First-principles data

With r2SCAN, we obtain for ordered Zr1.5Ti1.5Sn (P-6m2) a volume of 20.2 Å^3/atom.

Calculations on Hf3Cr2In3 (Immm) (spins alternating (110) planes) with PBEsol yield a volume of 18.6 Å^3/atom.

Calculations on Al2 Co1 (I4/mmm) with LDA yield a volume of 12.3 Å^3/atom.

Calculations on ordered Mg0.25Cd0.5Zn0.25Se (P-42m) with HSEsol yield a volume of 25.9 Å^3/atom.

With optB88-vdW, we obtain for Au1 F6 I1 (Fm-3m) a volume of 22.2 Å^3/atom.

With PET-MAD-S 1.6 (machine-learned potential), we obtain for Cu2 In3 Sn2 (C2/m) a volume of 21.5 Å^3/atom.

With r²SCAN+rVV10, we obtain for Nb (Im-3m) (-0.8% biaxial strain in the (110) plane) a volume of 17.8 Å^3/atom. In the lab, unstrained Nb (Im-3m) shows a volume of 18.07 Å³/atom (diffraction).

With HSE06+D3, we obtain for WS2 (P-6m2) (at 0.5 GPa) a volume of 18.2 Å^3/atom. In experiments on WS2 (R3m) at ambient pressure, the volume is 17.74 Å³/atom (diffraction).